Benchmark for double perovskite Ba2InNbO6

Lattice constant a: calculated: r2SCAN meta-GGA 8.311 Å; HSE06 hybrid DFT 8.283 Å; DFT (PBEsol) 8.268 Å | experiment: 8.282 Å (diffraction)